Ta6SnSb (space group Pm-3), 1 + 1 superlattice by PET-OMAD-S (machine-learned potential) => shear modulus (Hill average) 77.44 GPa, Young's modulus (Hill average) 203.7 GPa, highest zone-centre vibration of the computed cell 213.9 cm⁻¹
BiSbSTe$_{2}$, ultrathin sheet, two layers, parallel, Te over S by LDA (remark: doubtful) => ionization energy 6.22 eV
gold (space group I4/mmm, #139) by PBEsol => lattice constant a 3.455 Å, lattice constant c 2.874 Å, density 19.07 g/cm³, mean distance to the nearest neighbour 2.834 Å, mean distance from Au to its 10 nearest neighbours 2.842 Å; vs experimental value: Au (Fm-3m): density 19.3 g/cm³ (pure)
Mo$_{2}$S$_{2}$TeSe (space group R3m, #160), 1 + 1 superlattice by r2SCAN+rVV10 => energy of formation -0.76 eV/atom
Ta$_{2}$HfNbV$_{2}$C$_{4}$ (space group Pm, #6), 1 + 1 superlattice by MACE-MPA-0 (machine-learned potential) => volume 12.3 Å³/atom
InGaSeTe, ultrathin sheet, two layers, turned 180°, Se over a hollow by PBE+D3(BJ) => lattice constant a 4.054 Å, mean distance to the nearest neighbour 2.643 Å, height between the outermost atoms 13.41 Å, spacing of the two layers' centres 8.228 Å
TiNbSi$_{2}$ (space group Immm, #71) by PBEsol (remark: doubtful: it includes the strain energy of another functional's geometry) => energy of formation -0.53 eV/atom
CoPtPdNi (space group Pmmm) by PBE => density 12.99 g/cm³, mean distance to the nearest neighbour 2.637 Å, lattice constant a 3.636 Å, lattice constant b 3.819 Å, lattice constant c 3.858 Å, mean distance from Co to its 12 nearest neighbours 2.667 Å
CoNiSi$_{4}$ (space group P4/mmm, #123) by PET-OMat-S (machine-learned potential) => volume 12.9 Å³/atom
Co$_{2}$Pd$_{2}$BiSbAs$_{2}$ (space group Pmm2, #25), 1 + 1 superlattice by WC (remark: doubtful: it includes the strain energy of another functional's geometry) => energy of formation -0.16 eV/atom
BiSbSeTe$_{2}$, ultrathin sheet, two layers, parallel, Te over Se by HSE06 => calculated smallest direct gap 0.760 eV
CoNiCu (space group Imm2, #44) by LDA (remark: doubtful: it includes the strain energy of another functional's geometry) => energy of formation 0.10 eV/atom
WSeS (space group P-6m2), 4 + 4 superlattice by LDA => hole mass (harmonic mean over directions) 0.823 m_e
CrPI, ultrathin sheet by rev-vdW-DF2 (remark: doubtful) => work function 4.56 eV
VSSe, sheet, two layers, parallel, Se over V by PBE+D3(BJ) => calculated band gap 0.00 eV
molybdenum disulfide, ultrathin sheet, two layers, turned 180°, S over a hollow by WC => calculated band gap 1.24 eV
FePtNi$_{2}$ (space group Pmm2, #25) by MACE-MPA-0 (machine-learned potential) => energy of formation -0.15 eV/atom
Y$_{2}$MnNiCo$_{2}$ (space group Pmma, #51), 1 + 1 superlattice by PBEsol => energy of formation -0.18 eV/atom
WSeTe, sheet, two layers, turned 180°, Te over W by rVV10 (remark: doubtful) => electron affinity 4.65 eV
tausonite (strontium titanate) by r2SCAN (remark: doubtful) => hole mass (harmonic mean over directions) 1.162 m_e
A15 niobium-tin by r2SCAN => energy of formation -0.22 eV/atom; vs experimental value: NbSn0.3333 (alloy, Pm-3n): formation enthalpy -21.59 kJ/mol (298 K, Knudsen effusion mass spectrometry at high temperature)
B$_{2}$TaNbO$_{8}$ (space group I$\bar{4}$m2, #119), 1 + 1 superlattice by SevenNet-0 (machine-learned potential) => elastic Debye temperature 737.0 K
A-type yttrium oxide (space group P$\bar{3}$m1, #164) by MACE-MPA-0 (machine-learned potential) => volume 13.9 Å³/atom; vs experimental value: Y2O3 (Ia-3): volume 14.87 Å³/atom (diffraction)
TaNbW$_{4}$ (space group Cmme, #67), 2 + 2 superlattice by MACE-MPA-0 (machine-learned potential) => bulk modulus 320 GPa